Relaxed structures from a DFT study of interstitial Pt in Bi2Te3 (R-3m)

They can include metastable forms and reference structures, such as a clean host or a free molecule. Learned potentials proposed many of the starting structures, and made any amorphous part.

A periodic cell (Bi20PtTe30, charge +2, net moment 2 μB), relaxed in HSE06:
51
Lattice="-10.9873 3.8061 0 -2.1975 6.3435 -10.4599 -2.1975 -8.8809 -10.4599" pbc="T T T"
Te -4.418 -2.527 -20.897
Bi -13.185 -0.034 -18.88
Bi -8.772 -0.054 -18.848
Te -13.219 2.491 -17.184
Te -11.002 -1.298 -17.123
Te -6.621 -1.346 -17.136
Te -13.197 -2.529 -14.28
Te -8.807 -2.487 -14.275
Te -4.388 -2.472 -14.272
Te -11 1.305 -14.293
Te -13.143 5.1 -14.26
Te -6.588 1.415 -14.224
Te -8.671 5.031 -14.242
Bi -6.61 -3.765 -12.572
Bi -13.224 -0.001 -12.602
Bi -8.878 -0.002 -12.556
Bi -10.986 3.772 -12.565
Bi -11.014 -3.794 -12.524
Bi -4.351 0.023 -12.507
Bi -13.154 7.548 -12.507
Bi -6.581 3.812 -12.319
Te -8.793 -5.106 -10.507
Te -4.414 -5.136 -10.54
Te -10.984 -1.273 -10.467
Te -6.624 -1.252 -10.519
Te -13.18 2.542 -10.541
Te -11.014 6.326 -10.475
Te -8.818 2.509 -10.399
Te -4.387 2.499 -10.422
Te -6.6 6.384 -10.402
Bi -4.43 -2.565 -8.622
Bi -2.253 -6.457 -8.46
Bi -8.845 -2.496 -8.433
Bi -6.657 1.223 -8.432
Bi -2.133 1.247 -8.386
Bi -11.014 1.279 -8.376
Bi -4.403 5.012 -8.372
Bi -8.777 5.054 -8.339
Te -6.528 -3.758 -6.678
Te -2.342 -3.786 -6.698
Te -4.421 -0.167 -6.714
Te -8.856 -0.047 -6.683
Te -6.624 3.721 -6.669
Te -2.207 3.734 -6.669
Te -11 3.746 -6.648
Pt -4.408 -2.549 -5.239
Te -2.286 -1.34 -3.804
Te -8.783 2.56 -3.759
Te -4.392 2.593 -3.807
Bi -2.242 1.3 -2.096
Bi -6.562 1.361 -2.023

A periodic cell (Bi20PtTe30, charge +4), relaxed in DD-RSH-CAM:
51
Lattice="-10.9873 3.8061 0 -2.1975 6.3435 -10.4599 -2.1975 -8.8809 -10.4599" pbc="T T T"
Te -4.416 -2.493 -20.874
Bi -13.156 0 -18.866
Bi -8.751 -0.048 -18.82
Te -13.193 2.533 -17.169
Te -10.985 -1.256 -17.063
Te -6.604 -1.333 -17.109
Te -11.003 1.331 -14.369
Te -13.178 -2.511 -14.337
Te -8.802 -2.449 -14.33
Te -4.385 -2.413 -14.337
Te -8.582 5.043 -14.253
Te -13.102 5.116 -14.297
Te -6.57 1.525 -14.204
Bi -13.254 0.038 -12.688
Bi -6.594 -3.705 -12.617
Bi -8.919 0.01 -12.594
Bi -10.96 3.757 -12.625
Bi -11.005 -3.763 -12.536
Bi -4.293 0.059 -12.5
Bi -13.088 7.513 -12.487
Bi -6.556 3.838 -12.216
Te -4.405 -5.144 -10.584
Te -6.616 -1.191 -10.561
Te -13.144 2.583 -10.593
Te -8.758 -5.076 -10.525
Te -10.958 -1.234 -10.469
Te -11.009 6.353 -10.475
Te -8.827 2.533 -10.351
Te -4.365 2.502 -10.382
Te -6.574 6.454 -10.357
Bi -4.43 -2.532 -8.726
Bi -2.264 -6.479 -8.485
Bi -8.883 -2.399 -8.452
Bi -6.689 1.249 -8.442
Bi -2.066 1.297 -8.349
Bi -11.01 1.357 -8.315
Bi -4.384 5.011 -8.325
Bi -8.712 5.073 -8.251
Te -6.463 -3.657 -6.667
Te -2.398 -3.727 -6.686
Te -4.416 -0.214 -6.739
Te -8.868 0.001 -6.645
Te -6.592 3.721 -6.603
Te -10.968 3.783 -6.573
Te -2.174 3.76 -6.615
Pt -4.395 -2.516 -5.24
Te -2.327 -1.371 -3.814
Te -8.772 2.583 -3.769
Te -4.374 2.639 -3.838
Bi -2.231 1.352 -2.127
Bi -6.516 1.447 -1.997

A periodic cell (Bi20PtTe30, charge +3, net moment 1 μB), relaxed in DD-RSH-CAM:
51
Lattice="-10.9873 3.8061 0 -2.1975 6.3435 -10.4599 -2.1975 -8.8809 -10.4599" pbc="T T T"
Te -4.418 -2.501 -20.886
Bi -13.164 -0.001 -18.875
Bi -8.751 -0.048 -18.827
Te -13.203 2.528 -17.162
Te -10.991 -1.258 -17.082
Te -6.609 -1.325 -17.098
Te -13.173 -2.509 -14.319
Te -8.801 -2.452 -14.311
Te -4.383 -2.427 -14.327
Te -10.98 1.338 -14.345
Te -13.125 5.117 -14.292
Te -8.6 5.051 -14.256
Te -6.581 1.439 -14.178
Bi -13.234 0.047 -12.657
Bi -6.594 -3.727 -12.6
Bi -8.882 0.014 -12.569
Bi -10.957 3.777 -12.599
Bi -11 -3.765 -12.527
Bi -4.332 0.044 -12.503
Bi -13.106 7.522 -12.501
Bi -6.57 3.817 -12.256
Te -4.402 -5.129 -10.572
Te -13.14 2.56 -10.564
Te -8.758 -5.069 -10.516
Te -6.627 -1.207 -10.534
Te -10.991 6.367 -10.499
Te -10.977 -1.25 -10.444
Te -4.355 2.517 -10.407
Te -8.83 2.556 -10.379
Te -6.578 6.438 -10.368
Bi -4.413 -2.51 -8.686
Bi -2.252 -6.473 -8.478
Bi -8.864 -2.407 -8.44
Bi -6.65 1.265 -8.438
Bi -2.1 1.296 -8.374
Bi -11.013 1.337 -8.341
Bi -4.386 5.034 -8.343
Bi -8.733 5.066 -8.285
Te -4.399 -0.129 -6.765
Te -6.461 -3.672 -6.654
Te -2.382 -3.739 -6.685
Te -8.845 0 -6.65
Te -6.597 3.736 -6.615
Te -10.99 3.778 -6.597
Te -2.179 3.763 -6.632
Pt -4.394 -2.516 -5.24
Te -2.324 -1.36 -3.828
Te -8.765 2.587 -3.778
Te -4.37 2.632 -3.845
Bi -2.229 1.355 -2.116
Bi -6.531 1.44 -2.004

A periodic cell (Bi20PtTe30, charge +2), relaxed in DD-RSH-CAM:
51
Lattice="-10.9873 3.8061 0 -2.1975 6.3435 -10.4599 -2.1975 -8.8809 -10.4599" pbc="T T T"
Bi -13.186 -0.023 -18.881
Bi -8.767 -0.092 -18.843
Te -6.632 -1.371 -17.101
Te -11.015 -1.293 -17.102
Te -13.219 2.485 -17.149
Te -13.187 -2.534 -14.303
Te -8.808 -2.491 -14.283
Te -4.389 -2.476 -14.304
Te -10.961 1.306 -14.307
Te -8.659 5.035 -14.277
Te -13.166 5.073 -14.283
Te -6.616 1.319 -14.174
Bi -6.613 -3.773 -12.569
Bi -13.223 0.025 -12.628
Bi -10.965 3.769 -12.576
Bi -11.015 -3.803 -12.523
Bi -8.86 -0.029 -12.524
Bi -4.392 -0.006 -12.511
Bi -13.152 7.498 -12.528
Bi -6.611 3.754 -12.34
Te -4.409 -5.153 -10.555
Te -8.775 -5.095 -10.502
Te -6.632 -1.255 -10.495
Te -13.153 2.509 -10.533
Te -11.011 6.357 -10.538
Te -10.986 -1.302 -10.404
Te -8.844 2.543 -10.409
Te -4.381 2.502 -10.445
Te -2.24 6.344 -10.443
Te -6.604 6.402 -10.387
Bi -4.399 -2.517 -8.604
Bi -2.251 -6.478 -8.445
Bi -8.844 -2.444 -8.407
Bi -6.617 1.25 -8.431
Bi -11.03 1.278 -8.367
Bi -2.152 1.274 -8.414
Bi -4.402 5.019 -8.373
Bi -8.775 5.027 -8.314
Te -4.397 -0.075 -6.771
Te -2.353 -3.789 -6.666
Te -8.831 -0.019 -6.654
Te -2.205 3.74 -6.66
Te -6.455 -3.715 -6.606
Te -11.036 3.746 -6.636
Te -6.624 3.723 -6.637
Pt -4.409 -2.546 -5.236
Te -2.357 -1.376 -3.869
Te -8.782 2.57 -3.792
Te -4.383 2.621 -3.846
Bi -2.249 1.334 -2.106
Bi -6.564 1.382 -2.037

A periodic cell (Bi20PtTe30, charge +1, net moment 1 μB), relaxed in DD-RSH-CAM:
51
Lattice="-10.9873 3.8061 0 -2.1975 6.3435 -10.4599 -2.1975 -8.8809 -10.4599" pbc="T T T"
Bi -13.222 -0.052 -18.831
Bi -8.854 -0.036 -18.835
Te -11.051 -1.319 -17.058
Te -6.65 -1.335 -17.073
Te -13.216 2.462 -17.084
Te -8.839 2.509 -17.076
Pt -5.458 2.871 -14.816
Te -6.695 0.703 -14.5
Te -4.373 -2.58 -14.256
Te -13.186 5.085 -14.278
Te -13.205 -2.527 -14.237
Te -8.845 -2.536 -14.223
Te -11.002 1.302 -14.245
Bi -4.415 -0.105 -12.585
Bi -6.611 3.879 -12.591
Bi -13.214 7.606 -12.567
Bi -11.052 -3.855 -12.511
Bi -6.651 -3.812 -12.491
Bi -13.187 -0.022 -12.516
Bi -11.021 3.835 -12.535
Bi -8.943 -0.081 -12.435
Te -4.43 -5.107 -10.452
Te -6.618 -1.281 -10.451
Te -2.243 -1.281 -10.483
Te -4.42 2.53 -10.463
Te -8.762 2.575 -10.474
Te -11.007 6.344 -10.454
Te -8.818 -5.097 -10.429
Te -11.032 -1.322 -10.435
Te -2.236 6.303 -10.43
Te -6.619 6.386 -10.402
Bi -10.896 1.326 -8.496
Bi -8.799 -2.575 -8.364
Bi -2.217 1.245 -8.432
Bi -6.629 1.254 -8.403
Bi -4.44 4.94 -8.443
Bi -8.819 5.095 -8.367
Bi -2.225 -6.455 -8.345
Bi -4.454 -2.487 -8.342
Te -2.178 -3.817 -6.754
Te -8.839 -0.039 -6.682
Te -2.259 3.719 -6.658
Te -11.015 3.759 -6.69
Te -4.435 -0.022 -6.644
Te -6.642 3.747 -6.649
Te -2.082 -1.164 -3.908
Te -6.612 -1.201 -3.806
Te -8.787 2.56 -3.811
Te -4.395 2.582 -3.767
Bi -6.629 1.283 -2.049
Bi -2.259 1.404 -1.906

A periodic cell (Bi20PtTe30), relaxed in DD-RSH-CAM:
51
Lattice="-10.9873 3.8061 0 -2.1975 6.3435 -10.4599 -2.1975 -8.8809 -10.4599" pbc="T T T"
Bi -8.745 0.014 -18.928
Bi -13.175 0.036 -18.822
Te -6.594 -1.291 -17.13
Te -10.987 -1.22 -17.067
Te -13.18 2.544 -17.114
Pt -12 -0.612 -14.611
Te -13.213 -2.863 -14.437
Te -10.642 1.572 -14.44
Te -8.757 -2.454 -14.279
Te -6.52 1.346 -14.269
Te -13.135 5.163 -14.26
Te -4.391 -2.458 -14.237
Bi -11.002 -3.803 -12.568
Bi -8.769 0.072 -12.571
Bi -6.621 -3.737 -12.539
Bi -4.377 0.053 -12.53
Bi -6.579 3.832 -12.517
Bi -10.974 3.927 -12.475
Bi -13.169 7.659 -12.499
Bi -13.29 0.048 -12.399
Te -13.17 -5.054 -10.459
Te -8.795 -5.059 -10.453
Te -10.96 -1.283 -10.5
Te -6.568 -1.215 -10.468
Te -13.12 2.578 -10.508
Te -4.441 -5.068 -10.408
Te -8.767 2.589 -10.421
Te -4.366 2.558 -10.447
Te -6.577 6.337 -10.435
Te -10.963 6.377 -10.433
Bi -2.179 -6.331 -8.394
Bi -8.774 -2.52 -8.438
Bi -4.367 -2.476 -8.405
Bi -10.963 1.22 -8.448
Bi -6.58 1.276 -8.393
Bi -2.179 1.271 -8.399
Bi -4.377 5.073 -8.38
Bi -8.797 5.041 -8.346
Te -6.527 -3.779 -6.739
Te -2.199 -3.818 -6.672
Te -8.794 -0.034 -6.67
Te -11.007 3.694 -6.69
Te -4.386 0 -6.64
Te -6.595 3.777 -6.632
Te -2.202 3.767 -6.633
Te -6.523 -1.182 -3.796
Te -2.178 -1.209 -3.768
Te -8.724 2.56 -3.797
Te -4.361 2.618 -3.787
Bi -6.562 1.309 -2.043
Bi -2.242 1.284 -1.996

A periodic cell (Bi20PtTe30, charge +2, net moment 2 μB), relaxed in DD-RSH-CAM:
51
Lattice="-10.9873 3.8061 0 -2.1975 6.3435 -10.4599 -2.1975 -8.8809 -10.4599" pbc="T T T"
Te -4.418 -2.531 -20.896
Bi -13.187 -0.035 -18.87
Bi -8.775 -0.055 -18.842
Te -13.221 2.488 -17.157
Te -11.005 -1.3 -17.095
Te -6.624 -1.348 -17.111
Te -13.194 -2.527 -14.308
Te -8.803 -2.483 -14.303
Te -4.387 -2.467 -14.301
Te -10.996 1.311 -14.318
Te -8.676 5.044 -14.253
Te -13.145 5.104 -14.286
Te -6.586 1.405 -14.237
Bi -6.608 -3.765 -12.582
Bi -13.223 0 -12.613
Bi -8.878 -0.003 -12.562
Bi -10.987 3.776 -12.572
Bi -11.012 -3.794 -12.533
Bi -4.349 0.02 -12.513
Bi -13.15 7.549 -12.513
Bi -6.581 3.81 -12.322
Te -8.793 -5.102 -10.507
Te -4.414 -5.134 -10.54
Te -10.991 -1.273 -10.469
Te -6.627 -1.252 -10.519
Te -13.178 2.539 -10.538
Te -11.008 6.326 -10.473
Te -8.82 2.512 -10.402
Te -4.384 2.499 -10.422
Te -6.6 6.381 -10.402
Bi -4.431 -2.565 -8.619
Bi -2.253 -6.457 -8.453
Bi -8.848 -2.497 -8.427
Bi -6.66 1.225 -8.427
Bi -2.133 1.25 -8.379
Bi -11.012 1.276 -8.369
Bi -4.406 5.012 -8.361
Bi -8.778 5.053 -8.328
Te -6.539 -3.766 -6.667
Te -2.335 -3.797 -6.687
Te -4.423 -0.158 -6.702
Te -8.854 -0.051 -6.656
Te -11.003 3.741 -6.622
Te -6.626 3.715 -6.64
Te -2.211 3.732 -6.641
Pt -4.409 -2.549 -5.239
Te -2.274 -1.332 -3.816
Te -8.78 2.564 -3.787
Te -4.39 2.595 -3.832
Bi -2.238 1.3 -2.102
Bi -6.563 1.362 -2.029
